DFT results

DFT-LDA run on Pd3PtAu2In6 in Immm finished: calculated band gap = 0.00 eV
PET-OMat-S (machine-learned potential) run on Zr3TaC2N2 in R-3m, rhombohedral, -1.5% isotropic strain within the (0001) plane finished: cell volume per atom = 11.9 Å³/atom
HSE run on TiIrRhPt in Pmmm, orthorhombic finished: N(E) within ~0.4 eV of EF = 0.334 states/eV per atom, highest zone-center phonon frequency of the computed cell = 260.3 cm^-1, E_mix (ref. TiIrPt2 and TiIrRh2, both P4/mmm) = -54.76 meV per atom
PET-OMat-S+D3(BJ) (machine-learned potential) run on La5NaS8 in I-4, tetragonal finished: VRH shear modulus G = 37.77 GPa, Hill-averaged Young's modulus = 96.04 GPa, elastic stiffness c11 = 132.6 GPa, elastic stiffness c12 = 33.57 GPa, elastic stiffness c13 = 40.63 GPa, elastic stiffness c33 = 135.9 GPa
r²SCAN run on Ca2SiGeO6 in Pmc2_1, orthorhombic finished: lowest q = 0 optical phonon frequency ν_opt (minus sign if imaginary) = 53.13 cm^-1, average ε∞ = 3.029, orientationally averaged refractive index in the long-wavelength limit = 1.740
r²SCAN-L run on BaAsH in R3m, rhombohedral finished: cell volume per atom = 26.0 Å³/atom
r²SCAN+D4 run on AcSCl in F-43m, cubic, +1% isotropic strain within the (111) plane finished: cell volume per atom = 29.3 Å³/atom
HSE run on CuAl2Ga3O8 in R3m finished: VRH shear modulus G = 83.68 GPa, Hill-averaged Young's modulus = 220.1 GPa, highest zone-center phonon frequency of the computed cell = 761.3 cm^-1, Poisson's ratio νH in the Hill approximation = 0.315, polycrystalline longitudinal sound velocity = 7.539 km/s, shear sound speed (polycrystalline) = 3.915 km/s
SevenNet-0 (machine-learned potential) run on Ba2InAuAs2 in P-6m2 finished: VRH shear modulus G = 6.13 GPa, Hill-averaged Young's modulus = 17.34 GPa, elastic stiffness c11 = 52.72 GPa, elastic stiffness c12 = 46.19 GPa, elastic stiffness c13 = 21.76 GPa, elastic stiffness c33 = 35.47 GPa
WC run on Pt7Ni in Fm-3m, cubic, +2% biaxial strain in (001), no Poisson relaxation finished: calculated band gap = 0.00 eV
GGA-PBEsol run on KLiTe in Pnma finished: cell volume per atom = 28.1 Å³/atom; vs measured: KLiTe (P4/nmm): volume 30.12 Å³/atom (diffraction)
MACE-MPA-0 (machine-learned potential) run on NbCo4Al in F-43m, cubic, ε_[001] = +0.75%, uniaxial finished: energy relative to the unstrained structure = 0.330 meV per atom, stress along the uniaxial loading direction (positive for tension) = 1.150 GPa
HSE run on AlB2-type TaB2, +2.4% biaxial strain in (10-10), no Poisson relaxation finished: N(E) within ~0.2 eV of EF = 0.306 states/eV per atom, mean magnitude of the group velocity on the Fermi surface = 9.711 10⁵ m/s, energy relative to the unstrained structure = 24.07 meV per atom, average of the two in-plane principal stresses (tension taken as positive) = 16.77 GPa
mTASK run on Zn3TeS2 in I2_12_12_1, orthorhombic, +2% isotropic strain within the (001) plane finished: calculated minimum direct band gap = 2.313 eV
HSE run on ilmenite ZnSnO3 finished: cell length a = 5.293 Å, lattice constant c = 14.12 Å, volumetric mass density = 6.750 g/cm^3, mean nearest-neighbor separation = 2.033 Å, shortest center-to-vertex distance in the O coordination polyhedron = 2.033 Å, maximum distance from O to its first-shell neighbors = 2.309 Å; vs measured: a = 5.284, c = 14.091 Å (powder, X-ray diffraction)
r²SCAN run on Zr3Co4Ge4 in Immm, -2.4% biaxial strain in the (001) plane, other dimensions held finished: mean nearest-neighbor separation = 2.441 Å, shortest center-to-vertex distance in the Ge coordination polyhedron = 2.325 Å, maximum distance from Ge to its first-shell neighbors = 2.816 Å
optB86b-vdW+U run on La4Ag2O in I4/mmm, tetragonal finished: N(E) within ~0.2 eV of EF = 0.857 states/eV per atom
GGA-PBEsol run on AgZn2Al in Pmmn, orthorhombic finished: cell volume per atom = 15.1 Å³/atom
HSE run on KAgF2 in P6_3/mmc, hexagonal, +3% biaxial strain in (11-20), no Poisson relaxation finished: calculated band gap = 3.60 eV
r²SCAN run on MgTiRuIr in F-43m finished: volumetric mass density = 10.43 g/cm^3, mean nearest-neighbor separation = 2.664 Å, cell length a = 6.152 Å, average Ti-site bond length (8 nearest neighbors) = 2.664 Å
r²SCAN run on TlTaF6 in R-3, rhombohedral finished: calculated band gap = 5.54 eV
PBEsol+DMFT run on TiNbW2N4 in Amm2, orthorhombic finished: largest long-lived d-shell local moment in the paramagnetic state = 0.064 Bohr magnetons, maximum short-time (τ = 0) d-shell moment = 1.575 Bohr magnetons, ratio of the quasiparticle effective mass to the band mass = 1.043
r²SCAN run on PbV2O6 in C222, orthorhombic finished: ΔHf = -2.30 eV atom⁻¹; vs measured: PbV2O6 (Pnma): formation enthalpy -2.121 eV/atom (room-temperature solution calorimetry)
SevenNet-l3i5 (machine-learned potential) run on Ba2IrZnN in P4/mmm, tetragonal (remark: without LO-TO splitting) finished: highest phonon wavenumber at q = 0 (without LO–TO splitting) = 587 cm^-1